Task: estimate the r2SCAN result for the (310) Ti2GeN4 surface [Fd-3m].
Answer: surface energy γ 1.75 J/m2

Q: What does HSE06 give for AgBi2TaO4(TeO3)2 [P-1]?
A: The calculated smallest direct gap is 3.76 eV and the crystallographic density Dx is 7.83 g/cm^3.

Q: What does r2SCAN give for kyanite-type Al2GeO5 [P-1]?
A: The formation energy from the elements is -2.76 eV atom⁻¹.

Q: What does r2SCAN give for SrCaSn2Se2S2 [I4/mmm]?
A: The bulk modulus is 53 GPa.

Task: estimate the r2SCAN result for W2IrAlY2O12 [P2_1].
Answer: formation energy from the elements -2.73 eV atom⁻¹

Task: estimate the r2SCAN result for RbSr2GdSn12O16 [P3].
Answer: volume 18.9 Å³ per atom

Q: What does r2SCAN give for SnCs2F4 [Fmm2]?
A: The net magnetic moment μ is 0.00 Bohr magnetons per atom.

Task: estimate the HSE06 result for Mg2ZnO3 [P4/mmm].
Answer: volume 9.4 Å³ per atom

Task: estimate the r2SCAN result for TaHf2O2N [Amm2].
Answer: G 158 GPa and Young's modulus 392 GPa

Task: estimate the r2SCAN result for Hf3PbC2Bi [P2/m].
Answer: volume 19.7 Å³ per atom

Q: What does RPBE give for the (101) Zn3Ni2Zr surface [Imm2]?
A: The Ead of N using RPBE is 0.12 eV.

Q: What does the study of adsorption in BEEF-vdW (on RPBE's structures) give for the (11-2) NiAg2O2 surface [C2/m]?
A: The BEEF-vdW ensemble spread of the O* binding energy is 0.35 eV, the BEEF-vdW ensemble standard deviation of the OOH adsorption energy is 0.64 eV and the standard deviation of E_ads(O) − E_ads(OOH) over the BEEF-vdW ensemble is 0.47 eV.

Task: estimate the r2SCAN result for Sc2Ge3Te [Cmcm].
Answer: crystallographic density Dx 5.92 g/cm^3, energy above the convex hull of competing phases 86 meV per atom, cohesive energy Ec 4.38 eV atom⁻¹ and DOS(EF) 0.39 per eV per atom

Task: estimate the r2SCAN result for the (110) full-Heusler VCo2Si surface.
Answer: surface energy γ 2.46 J/m2

Task: estimate the r2SCAN result for L10 RhV.
Answer: volume 13.4 Å³ per atom
In experiments on it, the volume is 13.58 Å³/atom (diffraction).

Q: What does r2SCAN+rVV10 give for HfSb2 [I4/mcm]?
A: The net magnetic moment μ is 0.00 Bohr magnetons per atom.

Q: What does r2SCAN+U+rVV10 give for the (311) CuY2O4 surface [Cmce] (remark: may be polar)?
A: The surface energy γ is 1.58 J/m2.

Q: What does HSE06 give for MoTeS [Pnnm]?
A: The calculated smallest direct gap is 1.39 eV and the calculated band gap with SOC is 1.03 eV.

Q: What does r2SCAN give for neutral V_Cd in Al4Zn7Cd3Se15 [Cm]?
A: The total magnetic moment change ΔM upon vacancy formation is 0.00 μB.

Task: estimate the r2SCAN result for the (10-11) In3Pt5 surface [R3m].
Answer: surface energy γ 1.23 J/m2

Q: What does r2SCAN+rVV10 give for Hf2TeS3 [C2/m]?
A: The calculated band gap Eg is 0.20 eV.

Task: estimate the r2SCAN+rVV10 result for the (01-13) AlGaN2 surface [P3m1].
Answer: surface energy γ 2.94 J/m2

Task: estimate the r2SCAN+U result for tetragonal lanthanum orthovanadate [I4_1/amd].
Answer: crystallographic density Dx 4.62 g/cm^3 and energy above the convex hull of competing phases -170 meV per atom

Task: estimate the RPBE result for the (100) Ni4Co4Sc5Si2 surface [I4_1/a].
Answer: Ead of N using RPBE -1.44 eV

Q: What does HSE06 give for CaBaSi [P6_3mc]?
A: The calculated smallest direct gap is 0.71 eV and the calculated band gap with SOC is 0.58 eV.

Q: What does r2SCAN give for GaZnCaSr2AsO4 [P2_1/m]?
A: The formation energy from the elements is -2.26 eV atom⁻¹.

Task: estimate the r2SCAN result for GaTaO4 [P21212].
Answer: crystallographic density Dx 8.11 g/cm^3 and cohesive energy Ec 6.33 eV atom⁻¹

Task: estimate the r2SCAN result for the (001) Fe2NdSi2 surface [I4/mmm].
Answer: electron work function 2.17 eV

Task: estimate the PBEsol result for AlW2Ti [Fm-3m].
Answer: formation energy from the elements 0.21 eV atom⁻¹

Q: What does r2SCAN give for the (110) surface of rutile TiO2 [P42/mnm]?
A: The valence band maximum below the vacuum level is 7.60 eV.
Measurements on it find an ionisation energy of 8 eV ((110) face).

Q: What does HSE06 give for CdZn2S3 [Cc]?
A: The calculated smallest direct gap is 2.87 eV.

Q: What does r2SCAN give for TiGeO4 [Pmn2_1]?
A: The high-frequency dielectric constant ε∞ (r2SCAN) is 5.38.